With LDA, we obtain for ScCa2BiO6 [P4/mmm, tetragonal] an E_f of -2.60 eV/atom.
Calculations on hexagonal lanthanum oxysulfide [P-3m1, trigonal] (+0.75% (0001) biaxial strain) with PBE (remark: without LO-TO splitting) yield a maximum zone-center phonon frequency (no LO-TO splitting) of 397 1/cm.
With LDA, we obtain for Sb3As [R-3m, rhombohedral] (+3% equibiaxial strain in (0001), other strain components zero) an E_strained − E_unstrained of 20.23 meV per atom and an average in-plane stress (σxx + σyy)/2 (tensile > 0) of 3.714 GPa.
With PBE, we obtain for GaAl3N4 [Cm] (-1% biaxial strain in the (001) plane) a calculated direct band gap of 3.659 eV. In experiments on Al0.75Ga0.25N (alloy, wurtzite, P63mc), the band gap is 5.25 eV (film, 300 K, deep-UV photoluminescence).
With PBEsol, we obtain for TiNiGe half-Heusler a lowest optical-branch frequency at the BZ center (negative for an imaginary mode) of 245.9 1/cm and a direction-averaged optical dielectric constant of 21.69.
Calculations on zincblende boron antimonide with r2SCAN (remark: doubtful) yield a calculated direct band gap of 2.829 eV.
With GLLB-SC, we obtain for BeCd3S2Se2 [P3m1, trigonal] (-0.5% (11-20) biaxial strain) a calculated direct band gap of 2.024 eV.
Calculations on Ge2Bi2Te5 [R3m, rhombohedral] with rev-vdW-DF2 (remark: doubtful: the gap is so narrow that the bands may be inverted) yield a conduction-band effective mass of 0.19 m₀.
Calculations on GeSi4C5 [I-4, tetragonal] with PBEsol (remark: doubtful) yield a conduction-band effective mass of 0.30 m₀.
Calculations on LiCaZn2 [F-43m] with RPBE yield a calculated VBM–CBM gap of 0.00 eV.
With PBE, we obtain for ScYN2 [P4/mmm, tetragonal] (remark: without LO-TO splitting) a maximum zone-center phonon frequency (no LO-TO splitting) of 512 1/cm.
Calculations on NaPb [R-3m, rhombohedral] with PET-MAD-S 1.6 (machine-learned potential) yield an atomic volume of 28.9 Å³/atom. In the lab, NaPb (I41/acd) shows a volume of 31.04 Å³/atom (diffraction).
Calculations on BaMgF2Br2 [Cm, monoclinic] with PBE0@PBE yield a calculated direct band gap of 6.186 eV.
With rev-vdW-DF2, we obtain for lithium metasilicate [Cmc2_1, orthorhombic] (-2.4% (001) biaxial strain) a conduction-band effective mass of 0.55 m₀.
Calculations on BaFCl [P4/nmm] with PBEsol yield an atomic volume of 22.5 Å³/atom. In the lab, it shows a volume of 23.56 Å³/atom (diffraction).
Calculations on Cu2WS4 [P-42m] (-3% biaxial strain in the (001) plane) with PBE+D3(BJ) yield a lattice constant a of 5.218 Å, a c-axis lattice parameter of 5.157 Å, a ρ of 5.194 g/cc, a ⟨dNN⟩ of 2.253 Å, a smallest first-neighbour distance of tungsten of 2.242 Å and a longest W–neighbour distance in the first coordination sphere of 2.242 Å. As measured, unstrained Cu2WS4 (P-42m) has a = 5.424, c = 5.234 Å (powder, X-ray diffraction).
Calculations on a sheet of Pt3TeS2Se3 (+2% biaxial strain in its plane) with PBEsol yield an ionization potential of 5.65 eV.
Calculations on In2GaAl3P6 [P-4m2, tetragonal] with PET-OMat-S (machine-learned potential) yield an atomic volume of 22.6 Å³/atom.
Calculations on TlGaSeTe [P4mm, tetragonal] with optB86b-vdW yield an average DOS within approximately ±0.2 eV of the Fermi level of 0.411 states/eV per atom and a mean Fermi velocity ⟨vF⟩ of 6.416 10⁵ m/s.
Calculations on Nb4TiN5 [I4/mmm, tetragonal] (+1% (100) biaxial strain) with SevenNet-l3i5 (machine-learned potential) yield an E_strained − E_unstrained of 2.048 meV per atom and an average in-plane stress (σxx + σyy)/2 (tensile > 0) of 3.080 GPa.
With r2SCAN, we obtain for TiSi2O6 [C2, monoclinic] (remark: doubtful) a conduction-band effective mass of 6.56 m₀.
Calculations on AgGaSeTe [P4mm] (on the lattice of InGaSeTe) with PBEsol (remark: doubtful) yield an average DOS within approximately ±0.2 eV of the Fermi level of 0.530 states/eV per atom.
With r2SCAN, we obtain for PbSc2B2O7 [R32] an atomic volume of 16.8 Å³/atom.
With PET-MAD-S 1.6 (machine-learned potential), we obtain for SnMoSe2S2 [P-6m2, hexagonal] (remark: doubtful: it includes the strain energy of another functional's geometry) an E_f of -0.33 eV/atom.